Simulation summary

Q: What does hybrid DFT (HSE06) give for bismuth copper silver oxide (Bi2CuAgO4) (#187)?
A: The volume is 17.8 Å³/atom.

Task: estimate the DFT (r2SCAN) result for Nb2Co4Al3 (P-3m1).
Answer: magnetic moment 0.60 μB/atom

Task: estimate the DFT-PBEsol result for gallium aluminum arsenide (GaAl5As6) (#25) ((001) in-plane biaxial strain of +1.2%) (remark: doubtful).
Answer: static dielectric constant 12.4

Q: What does DFT-PBEsol give for CuAu-ordered CuInS2 (P-4m2) (-1.6% biaxial strain in the (001) plane) (remark: doubtful: the gap is so narrow that the bands may be crossed or inverted)?
A: The theoretical band gap is 0.03 eV.
Experiment gives unstrained CuInS2 (chalcopyrite, I-42d) a band gap of 1.5 eV.

Task: estimate the DFT-PBEsol result for SnPb3SSe3 (I4mm).
Answer: volume 27.2 Å³/atom

Q: What does MACE-MPA-0 (machine-learned potential) give for the Pd-Ni-Cu-Sn compound PdNiCuSn (#47)?
A: The bulk modulus is 136 GPa.

Task: estimate the HSE06+BSE result for RbAgSiCl6 (#149) (P = 1 GPa).
Answer: binding energy of the lowest direct exciton 1.315 eV, reflectance at 589 nm 8.630 % and refractive index at 589 nm 1.832

Q: What does PET-OMAD-S+D3(BJ) (machine-learned potential) give for chlorothiazide (C7H6ClN3O4S2) (#1) ((001) in-plane biaxial strain of +0.5%)?
A: The volume is 11.1 Å³/atom.
Experiment gives unstrained C7H6ClN3O4S2 (P1) a volume of 11.34 Å³/atom (130 K, diffraction).